Simulation summary

## Ag2CdSiSe2Te2 (space group Cm)
sX-LDA results
calculated band gap: 0.88 eV

## SOI<sub>2</sub> (space group #11)
r2SCAN+D3(BJ) results
electron effective mass: 1.04 electron masses

## F (space group #166)
HSE06+D3 results
density: 1.953 g/cm³
expt.: F2 (solid): density 1.9 g/cm³

## Pd2AuTe6 (space group P-31m, #162), P-31m ordering, 67% unlike pairs
r2SCAN meta-GGA results
volume: 25.4 Å³ per atom

## Hf3TiSe5Te3 (space group P3m1)
r2SCAN+D3(BJ) results
density of states within about 0.4 eV of the Fermi level: 0.254 states/eV per atom

## In3HfRh8 (space group P3m1)
DFT-LDA results
remark: doubtful: it includes the strain energy of another functional's geometry
formation energy: -0.22 eV per atom

## indium gallium phosphide (In<sub>4</sub>GaP<sub>5</sub>) (space group #166), lattice parameters set to In<sub>4</sub>GaAs<sub>5</sub> values
r2SCAN meta-GGA results
remark: doubtful
density of states within about 0.2 eV of the Fermi level: 0.507 states/eV per atom

## calcium magnesium sulfide (Ca<sub>2</sub>MgS<sub>3</sub>) (space group #164)
DD-PBE0 results
calculated smallest direct gap: 4.680 eV

## potassium gold sulfide (KAu<sub>3</sub>S<sub>2</sub>) (space group #166)
HSE06 hybrid DFT results
remark: doubtful: it includes the strain energy of another functional's geometry
formation energy: -0.07 eV per atom

## SnSi<sub>4</sub>C<sub>5</sub> (space group #8)
rev-vdW-DF2 results
remark: doubtful: it includes the strain energy of another functional's geometry
formation energy: -0.03 eV per atom

## B1-MoN (space group Fm-3m)
r2SCAN meta-GGA results
volume: 10.1 Å³ per atom
expt.: MoN (P63mc): volume 10.01 Å³/atom (diffraction)

## strontium magnesium oxide (SrMg<sub>4</sub>O<sub>5</sub>) (space group #12), biaxially strained by +4.5% in the (001) plane, cell otherwise fixed
DFT (PBEsol) results
electron effective mass: 0.31 electron masses

## intermetallic V<sub>3</sub>FeCo<sub>4</sub> (space group #139)
DFT (PBEsol) results
density of states within about 0.4 eV of the Fermi level: 1.121 states/eV per atom
shear modulus (Hill average): 114.8 GPa
Young's modulus (Hill average): 298.8 GPa
highest zone-centre vibration of the computed cell: 347.3 cm⁻¹
largest spin moment on one atom: 1.208 μB
Poisson's ratio (Hill average): 0.301

## Cu3Al2Sn (space group Amm2)
PET-OMAD-S (machine-learned potential) results
volume: 14.6 Å³ per atom

## chromium hafnium tantalum carbide (Cr<sub>3</sub>Hf<sub>2</sub>Ta<sub>3</sub>C<sub>8</sub>) (space group #10), +1.5% strain applied along the [001] axis
DFT (PBEsol) results
lattice constant a: 5.350 Å
lattice constant b: 3.108 Å
lattice constant c: 10.16 Å
density: 11.51 g/cm³
mean distance to the nearest neighbour: 2.139 Å
shortest distance from Ta to its first shell of neighbours: 2.194 Å

## intermetallic ZrCdAl<sub>2</sub> (space group #123), lattice parameters set to ZrGaAl<sub>2</sub> values
HSEsol+SOC results
elastic Debye temperature: 495.9 K